DFT results

| compound | symmetry | system | functional | remark | result | expt. |
|---|---|---|---|---|---|---|
| CeMgPO | No. 166 | - | BEEF-vdW | - | net magnetization 0.25 μB per atom | - |
| VC | P-6m2 | - | HSE06 | - | polycrystalline shear wave velocity 5.590 km s⁻¹; Debye characteristic temperature from elastic data 886.4 K | - |
| HfZr7Si8 | Cm | - | r²SCAN | - | lattice parameter a 10.61 angstrom; b lattice parameter 7.582 angstrom; cell length c 6.986 angstrom; density ρ 6.157 g/cm^3; average nearest-neighbor distance 2.596 angstrom; lattice parameter β (conventional cell) 90.07 degrees | - |
| SmSeF | P4/nmm | - | vdW-DF2 | - | N(E) within ~0.2 eV of E_F 1.975 states/eV per atom; near-E_F spin polarization 90.46 %; largest on-site spin moment 5.152 μ_B | - |
| ordered Hg₀.₁₂₅Mg₀.₈₇₅S₀.₇₅Se₀.₂₅ | No. 156 | - | r2SCAN-L | - | conduction-band effective mass 0.34 m_e | - |
| ScPtAuCu | No. 47 | on the lattice of ScPtNiCu | r²SCAN | - | N(E) within ~0.2 eV of E_F 0.547 states/eV per atom; ⟨v_F⟩ 4.045 10⁵ m/s | - |
| NaIBr₂ | No. 166 | - | SCAN | - | hole effective mass m_h* harmonically averaged over directions 1.510 m_e | - |
| silver thiophosphate | No. 31 | -1.2% uniaxial strain along [010] | r²SCAN | - | lattice parameter a 7.645 angstrom; b lattice parameter 6.852 angstrom; cell length c 6.531 angstrom; density ρ 4.687 g/cm^3; average nearest-neighbor distance 2.229 angstrom; shortest center-to-vertex distance in the S coordination polyhedron 2.041 angstrom | Ag3PS4 (Pmn21): a = 7.638, b = 6.853, c = 6.498 Å (single crystal, 296 K, single-crystal XRD, on the paper's own axes) |
| ErHf2Ga4 | I4/mmm | - | PBEsol | - | largest on-site spin moment 2.548 μ_B | - |
| La₃Rh₂ZnGa₂ | No. 8 | - | PET-OMat-S (machine-learned potential) | - | polycrystalline shear wave velocity 1.373 km s⁻¹; Debye characteristic temperature from elastic data 161.0 K | - |
| phosphorus | No. 136 | - | SCAN+rVV10 | - | theoretical E_gap 0.00 eV | P (black phosphorus, Cmce): band gap = 0.31 eV (single crystal, direct, bulk) |
| CuPo | No. 216 | - | PET-MAD-S 1.6 (machine-learned potential) | - | incompressibility 61 GPa | - |
| Hf₃GeSn₂ | No. 156 | - | HSE06 | - | theoretical E_gap 0.00 eV | - |
| ZrSn2S4Se2 | C2/m | -1.5% biaxial strain in the (001) plane | rev-vdW-DF2 | doubtful: the gap is so narrow that the bands may be inverted | conduction-band effective mass 0.75 m_e | - |
| Rb2Li2ZrS4 | C2 | - | PBEsol | doubtful | hole effective mass m_h* harmonically averaged over directions 1.700 m_e | - |
| NbInF₃ | No. 221 | - | PET-MAD-S 1.6 (machine-learned potential) | - | lowest optical phonon frequency at Γ (imaginary shown as negative) -50.23 1/cm | - |
| C4N5Te3 | P-1 | - | r2SCAN+D3(BJ) | - | formation enthalpy 0.54 eV per atom | - |
| Ag₂NiAl₄ | No. 166 | - | HSE06 | - | mean atomic volume 15.9 A^3/atom | - |
| strontium stannate | No. 74 | +1.2% uniaxial strain along [010] | HSE06 | - | conduction-band effective mass 0.31 m_e | - |
| Ba2Au5BiSb2 | P-4m2 | - | LDA | - | N(E) within ~0.2 eV of E_F 0.418 states/eV per atom | - |
| Ru₆Al₅Ge | No. 65 | - | PBEsol | - | formation enthalpy -0.59 eV per atom | - |
| MnFe4Al3 | P4/mmm | +2% uniaxial strain along [001], other dimensions held | LDA | doubtful: the cells may be in different spin or electronic states, so their differences needn't come from the stated change | energy relative to the unstrained structure 8.636 meV/atom | - |
| CoSb2-type iridium pernitride | - | -0.75% biaxial strain in the (100) plane | HSE06 | - | theoretical E_gap 1.10 eV | - |
| K₂Li₂HfTe₄ | No. 12 | - | PBEsol | doubtful | conduction-band effective mass 0.25 m_e | - |